Computed values

PET-OMat-S (machine-learned potential) predicts that AgAu$_{2}$Sb (P4/mmm, tetragonal) (in the Pd$_{2}$AgSb lattice) (remark: doubtful: it relaxed to a cell whose proportions differ from the given one's by over 8%) has a c$_{11}$ of 212.5 GPa, a c$_{12}$ of 123.3 GPa, a c$_{13}$ of 182.9 GPa, a c$_{33}$ of 170.3 GPa and a c$_{44}$ of 54.58 GPa.
DFT-HSE06 gives Au$_{2}$KCsCl$_{8}$ (C2, monoclinic) ([010]–[001] shear strain: +3%) an average nearest-neighbour interatomic distance of 2.489 Å, a minimum first-shell distance around Cs of 3.596 Å and a distance from cesium to the furthest atom in its first coordination sphere of 3.757 Å.
In the lab, Cr2Ta (P63/mmc) shows a volume of 14.11 Å³/atom (diffraction). vdW-DF3-opt1 predicts that hexagonal Laves phase Cr$_{2}$Ta has an atomic volume of 13.5 Å³ per atom.
DFT-r2SCAN predicts that Ga$_{2}$AlIn$_{3}$P$_{3}$Sb$_{3}$ (P31m, trigonal) (P31m ordered phase, 33% dissimilar pairs) has an atomic volume of 27.3 Å³ per atom.
SevenNet-0 (machine-learned potential) predicts that Pd5Cu (P-6m2) has a G$_{VRH}$ of 44.88 GPa, an aggregate Young's modulus Y (VRH) of 123.0 GPa, a c$_{11}$ of 224.7 GPa, a c$_{12}$ of 141.7 GPa, a c$_{13}$ of 116.4 GPa and a c$_{33}$ of 232.9 GPa.
DFT-PBEsol gives NiIn$_{2}$Co$_{5}$ (R3m, rhombohedral) (in the Co$_{5}$Pd$_{2}$Ni lattice) a net magnetization of 0.96 Bohr magnetons per atom.
DFT (LDA) predicts that Sn$_{12}$Cr (Im-3, cubic) has a theoretical bandgap energy of 0.00 eV.
DFT-PBEsol predicts that orthorhombic AgCNS (+1% uniaxial deformation along [001]) has a theoretical minimum direct band gap of 2.175 eV.
LDA (VWN)+SOC predicts that Y$_{2}$AsBi (P4/mmm, tetragonal) has an average DOS within approximately ±0.2 eV of the Fermi level of 0.120 states/eV per atom.
HSEsol gives C$_{10}$H$_{2}$F$_{4}$O$_{2}$S (P-1, triclinic) a theoretical minimum direct band gap of 4.208 eV.
DFT-HSE06 predicts that FeCo8 (I4/mmm) (+1% uniaxial strain along [110]) has an average DOS within approximately ±0.2 eV of the Fermi level of 0.268 states/eV per atom, a spin polarisation near the Fermi level of -28.21 % and a maximum local spin moment of 3.271 μ_B.
r2SCAN+SOC predicts that MoW$_{5}$N$_{6}$ (P3m1, trigonal) has an average DOS within approximately ±0.4 eV of the Fermi level of 0.638 states/eV per atom.
DFT-r2SCAN gives MoTeSe (Pmn21) a theoretical density of 7.757 g/cm³, an average nearest-neighbour interatomic distance of 2.578 Å, an a-axis length of 3.413 Å, a b lattice parameter of 5.772 Å, a lattice parameter c of 6.575 Å and an average Mo-site bond length (6 nearest neighbors) of 2.620 Å.
HSE06+D3(BJ) gives Ta$_{3}$SBr$_{7}$ (Cm, monoclinic) (-1.5% uniaxial deformation along [010]) a theoretical bandgap energy of 1.57 eV.
DFT-r2SCAN predicts that Ni2GaS3 (Cm) (Imm2 order) has an atomic volume of 16.9 Å³ per atom.
DFT-r2SCAN gives WAs (Pnma) (+3% biaxial strain in the (001) plane, other dimensions held) an average DOS within approximately ±0.2 eV of the Fermi level of 0.430 states/eV per atom, an E(ε) − E(0) of 30.39 meV atom⁻¹ and an average in-plane stress (tensile positive) of 8.839 GPa.